Formula  Space group  System  Method  Remark  Result  expt.
tetragonal yttrium niobate  #115  under an applied pressure of 4 GPa  MACE-MPA-0 (machine-learned potential)  -  volume 12 Å³ per atom  YNbO4 (C2/c) at ambient pressure: volume 12.36 Å³/atom (diffraction)
purple plague (AuAl2)  Fm-3m  -  DFT-PBEsol  -  elastic constant C44 52.53 GPa; Poisson's ratio (Hill average) 0.339; longitudinal speed of sound in a polycrystal 4.714 km/s; transverse speed of sound in a polycrystal 2.326 km/s; elastic Debye temperature 296.1 K  Debye temperature 297 K (CaF2 type, calorimetric, from 1.4-4.2 K heat capacity, low-temperature calorimetry)
monoclinic Rb2GeSe3  #12  (001) in-plane biaxial strain of +3%, no out-of-plane cell relaxation  DFT-PBEsol  -  mean electron effective mass 1.01 electron masses  -
orthorhombic NbRu3O8  #65  biaxially strained by -2% in the (100) plane  DFT-PBE  doubtful  energy relative to the unstrained cell 16.49 meV/atom  -
monoclinic CoAgBi4  #14  -  DFT-PBE  -  density of states within about 0.4 eV of the Fermi level 0.667 states/eV per atom  -
hexagonal ordered GaSe0.5S0.5  #186  (0001) in-plane biaxial strain of +1.5%, no out-of-plane cell relaxation  revPBE+D3  -  mean electron effective mass 0.15 electron masses  -
cubic CuPdNiZn  #216  -  PET-OMat-S (machine-learned potential)  -  lowest optical phonon at the zone centre (negative if imaginary) 161.2 cm⁻¹  -
hexagonal ordered AlSe0.5S0.5  #187  -  DFT (LDA)  -  hole mass (harmonic mean over directions) 0.474 m_e  -
rhombohedral RuCoSi4  #166  under an applied pressure of 10 GPa  revTPSS  -  computed band gap 0.0 eV  -
face-centered cubic platinum  -  -  WC  -  density of states within about 0.2 eV of the Fermi level 1.810 states/eV per atom; mean Fermi velocity 4.228 10⁵ m/s; shear modulus (Hill average) 65.30 GPa; Young's modulus (Hill average) 182.1 GPa; elastic constant C11 348.9 GPa; elastic constant C12 257.5 GPa  shear modulus 61 GPa (fcc, commercial purity), Young's modulus 170 GPa (polycrystal, wire), C11 347 GPa (cubic, single crystal, 298 K), C12 250.7 GPa (fcc, 298 K)
Cd3Tl  R-3m  -  DFT-PBEsol  -  volume 23 Å³ per atom  -
Ni9Al3C  P4/mmm  at 9 GPa  DFT-PBE  -  density of states within about 0.4 eV of the Fermi level 0.607 states/eV per atom  -
tetragonal ordered SrZr0.5Ti0.5O3  #87  -  MACE-MPA-0 (machine-learned potential)  -  formation energy -3.3 eV per atom  -
rhombohedral Li8PtO6  #148  under an applied pressure of 2.5 GPa  DFT (r2SCAN)  -  volume 8 Å³ per atom  -
orthorhombic ordered Ge0.8Si0.2  #74  biaxially strained by +1.5% in the (001) plane  PET-OMat-S (machine-learned potential)  -  energy relative to the unstrained cell 3.617 meV/atom; mean in-plane stress, positive in tension 1.636 GPa  -
tetragonal TaSi5Ge6  #115  under an applied pressure of 2 GPa  DFT-PBEsol  -  lattice constant a 3.873 Å; lattice constant c 17.04 Å; density 4.918 g/cm³; mean distance to the nearest neighbour 2.390 Å; shortest distance from Ge to its first shell of neighbours 2.375 Å; longest distance from Ge to its first shell of neighbours 2.522 Å  -
monoclinic VNb2TaO8  #10  -  PBE+U  -  density of states within about 0.4 eV of the Fermi level 0.354 states/eV per atom; spin polarisation near the Fermi level 15.14 %; largest spin moment on one atom 1.987 μB  -
NiSi  Pmmn  +2.4% uniaxial strain along [010]  RPBE  -  volume 12 Å³ per atom  unstrained NiSi (Pnma): volume 12.15 Å³/atom (diffraction)
monoclinic HfSiC2  #6  -  DFT (r2SCAN)  doubtful  formation energy -0.3 eV per atom  -
hexagonal Na2OsS4  #189  -  DFT-PBE  -  volume 21 Å³ per atom  -
hexagonal GaBNP  #187  biaxially strained by -0.5% in the (0001) plane  DFT (LDA)  without LO-TO splitting  highest zone-center phonon frequency 1006 cm⁻¹  -
rhombohedral ordered CdS0.5Se0.5  #160  -  DFT (LDA)  -  volume 25 Å³ per atom  -
tetragonal Ba2ZrPbO6  #123  -  DFT-PBEsol  -  mean electron effective mass 0.20 electron masses  -
orthorhombic tantalum pentoxide  #65  uniaxial strain ε = +3% along [100]  DFT-PBEsol  -  volume 14 Å³ per atom  unstrained Ta2O5 (Pmmm): volume 12.73 Å³/atom (diffraction)
trigonal In2GaSb3  #156  -  PBE+D3(BJ)  -  lowest optical phonon at the zone centre (negative if imaginary) 29.70 cm⁻¹  -
orthorhombic K2PdO2  #71  -  DFT-PBEsol  -  computed band gap 1.3 eV  -
BaCu2S2  I4/mmm  -2% uniaxial strain along [100]  PBE+D3  -  energy relative to the unstrained cell 2.815 meV/atom; uniaxial stress, positive in tension -2.379 GPa  -
PbBr2  -  sheet  DFT-PBE  -  lowest optical phonon at the zone centre (negative if imaginary) 57.66 cm⁻¹  -
ordered W0.5Mo0.5Se2  -  2D slab  DFT-PBE  -  computed band gap 1.6 eV  -
Mg2HfTiO6  Fm-3m  -  DFT (r2SCAN)  -  mean electron effective mass 0.32 electron masses  -
tetragonal NaCuMgTe2  #115  -  PET-OMat-S (machine-learned potential)  -  elastic constant C11 62.07 GPa; elastic constant C12 17.87 GPa; elastic constant C13 24.57 GPa; elastic constant C33 61.95 GPa; elastic constant C44 -16.67 GPa  -
ordered BiSbTe1.5Se1.5  -  2D slab, -0.8% equibiaxial in-plane strain  HSE06@PBE  -  computed band gap 0.8 eV  -